First-principles data

formula  symmetry  method  atomic volume [Å³/atom]  observed
LiH2AsO4  Pna21  DFT (r2SCAN)  11.3  volume = 11.31 Å³/atom (diffraction)
Sr10(AsO4)6S  P-3  DFT (r2SCAN)  15.8  -
C20H26N4NiO8  P-1  r2SCAN+rVV10  8.8  -
La-Mg-In compound La3MgIn  Cmcm  DFT (r2SCAN)  32.8  -
NbAu  Cmme  DFT (r2SCAN)  17.6  -
K2MgNpTe4  P2/m  r2SCAN+rVV10  34.2  -
C5H10N7NaO2  P-1  r2SCAN+rVV10  9.1  volume = 9.58 Å³/atom (178 K, diffraction)
Nb-V-Mo compound Nb6VMo5  Immm  DFT (r2SCAN)  16.6  -
titanium zinc carbide Ti3ZnC  Cmcm  DFT (r2SCAN)  14.0  -
Co-Ni-Cu-Al compound CoNi2CuAl4  R-3m  DFT (r2SCAN)  12.0  -
Sc-Pd-Sn compound Sc6Pd5Sn  Cmmm  DFT (r2SCAN)  18.6  -
zinc tin arsenide ZnSn2As3  Cc  r2SCAN+rVV10  26.8  -
Ni5V2O8(OH)4  C2/m  r2SCAN+U  9.4  -
TlGeCl3  P21/m  r2SCAN+rVV10  27.9  -
cesium lithium molybdenum chloride Cs2LiMoCl6  R-3m  r2SCAN+U+rVV10  26.7  -
BiTa(P2O7)2  P21/c  DFT (r2SCAN)  15.4  -
potassium lithium neodymium fluoride K5Li2NdF10  Pnma  DFT (r2SCAN)  15.1  volume = 15.40 Å³/atom (diffraction)
V2FeB2  P4/mbm  DFT (r2SCAN)  9.4  -
cesium silver bismuth bromide CsAgBiBr5  C2/c  r2SCAN+rVV10  36.8  -
VAl12  Im-3  DFT (r2SCAN)  16.4  -
C6H8NNaO5  Ima2  r2SCAN+rVV10  10.0  volume = 10.38 Å³/atom (293 K, diffraction)
cesium niobium sulfide Cs3Nb2S11  P21/c  r2SCAN+rVV10  29.1  volume = 29.50 Å³/atom (diffraction)
Sr-Pd-Ga compound Sr3Pd3Ga8  Immm  DFT (r2SCAN)  20.2  -
barium cerium vanadium oxide Ba4CeV3O12  Im-3m  r2SCAN+U  13.5  -